Computed values

formula, symmetry, system, theory, remark, result, experimental value
D03 triiron silicide, -, FM, r²SCAN, -, density of states within about 0.4 eV of the Fermi level 0.692 states/eV per atom; spin polarisation near the Fermi level -47.77 %; largest spin moment on one atom 2.717 μB, "Fe3Si (DO3 ordered, Fm-3m): ordered moment 1.35 μB (for Fe, polarized neutron diffraction)"
Fe₁₃Ge₃, Pm3̄m, +1.5% strain applied along the [110] axis, HSE06, -, density of states within about 0.4 eV of the Fermi level 0.322 states/eV per atom; spin polarisation near the Fermi level -27.30 %; largest spin moment on one atom 3.072 μB, -
Ni₂Mo₃O₈, P6₃mc, "uniaxially strained by +2% along [0001], zero transverse strain", SOGGA, doubtful: a label or description may not fit the structure that was computed, density of states within about 0.4 eV of the Fermi level 0.408 states/eV per atom; spin polarisation near the Fermi level -47.77 %; largest spin moment on one atom 1.485 μB, "unstrained Ni2Mo3O8 (hexagonal, polar honeycomb M2Mo3O8 type, P63mc): ordered moment 1.1 μB (single crystal, for Ni, 2 K, single-crystal neutron diffraction)"
CoPt₂Ni₉, P4/mmm, -, r²SCAN, -, density of states within about 0.4 eV of the Fermi level 1.098 states/eV per atom; spin polarisation near the Fermi level -70.90 %; largest spin moment on one atom 2.034 μB, -
IrPtRh₄Ni₂Al₈, Imm2, "uniaxially strained by -4.5% along [001], zero transverse strain", GGA-PBEsol, -, "density of states within about 0.4 eV of the Fermi level 0.462 states/eV per atom; energy relative to the unstrained cell 31.34 meV/atom; uniaxial stress, positive in tension -17.73 GPa", -
MnRhCoAl, F4̄3m, -, LDA, -, density of states within about 0.4 eV of the Fermi level 0.620 states/eV per atom; spin polarisation near the Fermi level 78.62 %; largest spin moment on one atom 2.839 μB, -
MnN₂Se₂, C2/m, UUD spin structure, PBEsol+SOC, -, "density of states within about 0.4 eV of the Fermi level 0.325 states/eV per atom; largest spin moment on one atom 2.759 μB; largest orbital moment on one atom, in size 0.035 μB", -
LaCr12, I4/mmm, -, r²SCAN, "doubtful: a missing or small moment may come from starting with too little spin, or none", density of states within about 0.4 eV of the Fermi level 1.018 states/eV per atom, -
Ir₅Co, Amm2, moments aligned in the same direction, AM05, -, density of states within about 0.4 eV of the Fermi level 1.276 states/eV per atom; spin polarisation near the Fermi level 1.82 %; largest spin moment on one atom 1.104 μB, -
Zr4TiVN6, Amm2, -, GGA-PBEsol, -, density of states within about 0.4 eV of the Fermi level 0.390 states/eV per atom, -
Pd₃PtNi₆, Cm, "41% unlike-species pairs, Cm ordering", r²SCAN+rVV10, -, density of states within about 0.4 eV of the Fermi level 0.880 states/eV per atom; spin polarisation near the Fermi level -64.55 %; largest spin moment on one atom 1.012 μB, -
Ir₂NiCuAl₂, P4mm, -2.4% strain applied along the [110] axis, r²SCAN, -, "density of states within about 0.4 eV of the Fermi level 0.500 states/eV per atom; energy relative to the unstrained cell 7.237 meV/atom; uniaxial stress, positive in tension -7.362 GPa", -
La₂NiPtGa₄Al₈, I4/mmm, -, r²SCAN, -, density of states within about 0.4 eV of the Fermi level 0.204 states/eV per atom; shear modulus (Hill average) 62.94 GPa; Young's modulus (Hill average) 155.9 GPa; elastic constant C11 168.0 GPa; elastic constant C12 70.08 GPa; elastic constant C13 61.65 GPa, -
MnRhAsO, Pmmn, spins parallel, GGA-PBEsol, -, density of states within about 0.4 eV of the Fermi level 0.484 states/eV per atom; largest spin moment on one atom 3.875 μB, -
VMoSiC₃, P3m1, -, PBEsol+SOC, -, "density of states within about 0.4 eV of the Fermi level 0.610 states/eV per atom; largest spin moment on one atom 0.391 μB; largest orbital moment on one atom, in size 0.012 μB", -
MnFePtNi, Pmmm, -, TPSS, -, density of states within about 0.4 eV of the Fermi level 0.807 states/eV per atom; largest spin moment on one atom 3.249 μB, -
Co₂Pt₃Pd₂, C2/m, ↑↓↑↓ spin stacking of (010) planes, vdW-DF-C09, -, density of states within about 0.4 eV of the Fermi level 1.640 states/eV per atom; largest spin moment on one atom 1.769 μB, -
Au₃InSb₂, Cmcm, -, SCAN, -, density of states within about 0.4 eV of the Fermi level 0.345 states/eV per atom, -
TiNiAl₆, C2/m, "50% unlike-species pairs, C2/m ordering", r²SCAN, -, density of states within about 0.4 eV of the Fermi level 0.396 states/eV per atom, -
MoSn₃S₇Te, P3m1, -, rev-vdW-DF2, -, density of states within about 0.4 eV of the Fermi level 0.423 states/eV per atom, -
ordered Mg₀.₅Cd₀.₅Y₃Si₂, P4/mmm, same cell size and shape as MgCdY₆Al₄, HSE06, -, density of states within about 0.4 eV of the Fermi level 0.629 states/eV per atom, -
Nb₁₁Ta, Cmmm, -, r²SCAN, -, density of states within about 0.4 eV of the Fermi level 1.377 states/eV per atom; shear modulus (Hill average) 30.81 GPa; Young's modulus (Hill average) 87.38 GPa; Poisson's ratio (Hill average) 0.418; longitudinal speed of sound in a polycrystal 4.866 km/s; transverse speed of sound in a polycrystal 1.827 km/s, -
IrPtCo₆Si₄, Pm, -, mBEEF, -, density of states within about 0.4 eV of the Fermi level 0.526 states/eV per atom; spin polarisation near the Fermi level -11.39 %; largest spin moment on one atom 1.197 μB, -
Nb₂CoIrNi₈, P4̄m2, -, r²SCAN, -, density of states within about 0.4 eV of the Fermi level 0.743 states/eV per atom; spin polarisation near the Fermi level -22.87 %; largest spin moment on one atom 1.825 μB, -